Computed values

ZrSi2 (Cmcm), +1% biaxial strain in the (001) plane by GGA-PBEsol → atomic volume 16.5 Å^3/atom; vs expt.: unstrained ZrSi2 (Cmcm): volume = 16.79 Å³/atom (diffraction)
In4AlN5 (C2/m), +2% biaxial strain in the (001) plane by PBE+D3 → calculated band-gap energy 0.30 eV